Calculated properties

## rock-salt zirconium nitride, (001) plane strained biaxially by -1%
DFT (LDA) results
remark: without LO-TO splitting
ω_max(Γ): 548 cm-1

## zinc-blende gallium antimonide
DFT-PBE results
remark: without LO-TO splitting
ω_max(Γ): 210 cm-1
measured: highest zone-centre phonon = 225.6 cm⁻¹ (zinc blende, Raman scattering)

## ordered GaSe₀.₇₅S₀.₂₅ (P3m1)
PET-OMat-S+D3(BJ) (machine-learned potential) results
remark: without LO-TO splitting
ω_max(Γ): 321 cm-1
measured: GaSe0.75S0.25 (alloy, P-6m2): highest zone-centre phonon = 324.9 cm⁻¹ (300 K, Raman scattering)

## TiCoBi (F-43m)
MACE-MPA-0 (machine-learned potential) results
remark: without LO-TO splitting
ω_max(Γ): 239 cm-1

## ordered Zn₀.₅Hg₀.₅S₀.₇₅Se₀.₂₅ (R3m)
MACE-MPA-0 (machine-learned potential) results
remark: without LO-TO splitting
ω_max(Γ): 299 cm-1

## In2AsSb (P3m1)
DFT-r2SCAN results
remark: without LO-TO splitting
ω_max(Γ): 204 cm-1

## ScYO₃ (P3m1)
SevenNet-l3i5 (machine-learned potential) results
remark: without LO-TO splitting
ω_max(Γ): 541 cm-1

## rock-salt titanium carbide (Fm-3m)
DFT-PBEsol results
remark: without LO-TO splitting
ω_max(Γ): 541 cm-1

## fluorite-type lutetium dihydride
DFT-PBEsol results
remark: without LO-TO splitting
ω_max(Γ): 1206 cm-1
measured: highest zone-centre phonon = 1200 cm⁻¹ (powder, Raman spectroscopy)

## L10 PdZn
DFT-PBEsol results
remark: without LO-TO splitting
ω_max(Γ): 215 cm-1

## MgNbC₂ (P4/mmm)
DFT-r2SCAN results
remark: without LO-TO splitting
ω_max(Γ): 596 cm-1

## Co₂NiCu (P-6m2)
EAM (force field) results
remark: without LO-TO splitting
ω_max(Γ): 306 cm-1

## SnSSe, two-dimensional crystal, +1% in-plane biaxial strain
PET-OMAD-S (machine-learned potential) results
remark: without LO-TO splitting
ω_max(Γ): 315 cm-1

## ordered K₀.₅Li₀.₅Te (P6₃/mmc), P = 1.5 GPa
PW91 results
remark: without LO-TO splitting
ω_max(Γ): 196 cm-1

## Cs₂SnClI₅ (I4mm), P = 2 GPa
DFT-PBE results
remark: doubtful: the k-mesh, or the interpolation on it, may be too coarse; without LO-TO splitting
ω_max(Γ): 248 cm-1

## Ag₄AsF (R-3m)
PET-MAD-S 1.6 (machine-learned potential) results
remark: without LO-TO splitting
ω_max(Γ): 310 cm-1

## boron nitride, two-dimensional crystal, +2% in-plane biaxial strain
GFN1-xTB (tight binding) results
remark: without LO-TO splitting
ω_max(Γ): 1139 cm-1

## YSc₄BN₆ (P4mm)
MACE-MPA-0 (machine-learned potential) results
remark: without LO-TO splitting
ω_max(Γ): 1020 cm-1

## Hf₄AlN₃ (P6₃/mmc)
DFT-PBE results
remark: without LO-TO splitting
ω_max(Γ): 536 cm-1

## 2H-gallium arsenide, uniaxial strain ε = +1.2% along [0001]
GFN1-xTB (tight binding) results
remark: without LO-TO splitting
ω_max(Γ): 215 cm-1
measured: GaAs (P63mc): highest zone-centre phonon = 267 cm⁻¹ (nanostructure, Raman scattering at room temperature)

## thallium gallium telluride (I4/mcm)
MACE-MPA-0 (machine-learned potential) results
remark: without LO-TO splitting
ω_max(Γ): 205 cm-1

## Fe₂BSb (P2₁)
MACE-MPA-0 (machine-learned potential) results
remark: without LO-TO splitting
ω_max(Γ): 591 cm-1

## ordered Sn₀.₅Ge₀.₂₅Si₀.₂₅ (P-4m2)
DFT-PBEsol results
remark: without LO-TO splitting
ω_max(Γ): 329 cm-1

## ZnGeN2 (R3m), at 10 GPa
DFT-PBEsol results
remark: without LO-TO splitting
ω_max(Γ): 814 cm-1
measured: ZnGeN2 (Pna21) at ambient pressure: highest zone-centre phonon = 785.9 cm⁻¹ (single crystal, polarized micro-Raman)